With DFT-PBEsol, we obtain for FePd (space group R-3m) (-3% biaxial strain in the (0001) plane, other dimensions held) a calculated band gap of 0.00 eV.
Calculations on CGeSi$_{2}$ (space group Cm, no. 8) (-2.4% uniaxial strain along [100]) with GFN1-xTB (tight binding) yield a calculated band gap of 0.00 eV.
With DFT-HSE06, we obtain for GaSb$_{3}$Se$_{2}$Te$_{4}$ (space group Cm, no. 8) a calculated band gap of 0.00 eV.
With DFT-PBE, we obtain for CuAu-ordered AsGa$_{2}$P a calculated band gap of 1.12 eV. In the lab, GaP0.5As0.5 (alloy, F-43m) shows a band gap of 2.05 eV.
Calculations on WS2 (space group P63/mmc) (+3.6% biaxial strain in the (0001) plane, other dimensions held) with DFT-HSE06 yield a calculated band gap of 1.04 eV. In the lab, unstrained WS2 (2H, P63/mmc) shows a band gap of 1.4 eV (bulk, indirect).
Calculations on NbFeSb (space group F-43m) with BLYP yield a calculated band gap of 0.51 eV. Experimentally, it has a band gap of 0.51 eV (at an unstated temperature, from high-temperature transport measurements).
With DFT-PBE, we obtain for Ag$_{2}$Au (space group Fm-3m, no. 225) a calculated band gap of 0.00 eV.
Calculations on HfO$_{8}$Ti$_{3}$ (space group P2/c, no. 13) (P2/c order with 25% unlike pairs) with HSE03 yield a calculated band gap of 3.73 eV.
With rSCAN, we obtain for B2 AlRh (space group Pm-3m, no. 221) (at 10 GPa) a calculated band gap of 0.00 eV.
With DFT (LDA), we obtain for C (space group Ia-3, no. 206) a calculated band gap of 2.36 eV. When C (diamond, Fd-3m) is measured, the band gap is 5.48 eV (CVD).
With GW (G₀W₀@PBE), we obtain for Si$_{3}$Sn (space group P-4m2, no. 115) a calculated band gap of 0.59 eV.
With LAK, we obtain for AlIn$_{2}$P$_{2}$Sb (space group Imm2, no. 44) (-3% biaxial strain in the (001) plane) a calculated band gap of 1.02 eV.
With DFT (LDA), we obtain for LiO$_{2}$Sc (space group P4$_{1}$2$_{1}$2, no. 92) a calculated band gap of 4.33 eV.
With DFT (LDA), we obtain for C54 Si$_{2}$Ti (space group Fddd, no. 70) (+2% uniaxial strain along [010], other dimensions held) a calculated band gap of 0.00 eV. As measured, unstrained Si2Ti (face-centred orthorhombic, Fddd) has a band gap of 0 eV (a metal, no gap).
Calculations on Bi$_{3}$SbTe$_{6}$ (space group Pm, no. 6) (-1.5% biaxial strain in the (001) plane) with PBE+D3(BJ) yield a calculated band gap of 0.27 eV.
Calculations on Ge$_{2}$O$_{8}$SiZr (space group C2, no. 5) with HSE06@PBE yield a calculated band gap of 6.29 eV.
Calculations on CdIn$_{4}$O$_{8}$Zn (space group F-43m, no. 216) with HSE06@PBE yield a calculated band gap of 2.44 eV.
Calculations on cubic perovskite AlLaO$_{3}$ (+3% uniaxial strain along [111]) with PBEsol+D3(BJ) yield a calculated band gap of 3.13 eV. Experimentally, unstrained AlLaO3 (perovskite) has a band gap of 5.6 eV (d-state bandgap).
Calculations on Ni (space group Fm-3m, no. 225) (+0.8% uniaxial strain along [001]) with SCAN yield a calculated band gap of 0.00 eV. Experimentally, unstrained Ni (Fm-3m) has a band gap of 0 eV (a metal, no gap).
With DFT-PBE, we obtain for GeMg$_{2}$N$_{4}$Si (space group Pc, no. 7) (-0.75% uniaxial strain along [001]) a calculated band gap of 3.27 eV.
With DFT-PBEsol, we obtain for InGaNSb (space group R3m) (+1.6% biaxial strain in the (0001) plane) a calculated band gap of 0.00 eV.
Calculations on NbMoS3 (space group P21/m) (+2.25% shear strain between [001] and [010]) with DFT-PBE yield a calculated band gap of 0.00 eV.
With DFT-PBE, we obtain for Lu$_{2}$NbO$_{8}$Ta (space group P2, no. 3) (+2.4% biaxial strain in the (010) plane) a calculated band gap of 3.48 eV.
Calculations on wurtzite OZn (space group P6$_{3}$mc, no. 186) (+1.5% biaxial strain in the (0001) plane, other dimensions held) with HSE06@PBE yield a calculated band gap of 2.38 eV. Experimentally, unstrained OZn (hexagonal, P63mc) has a band gap of 3.35 eV.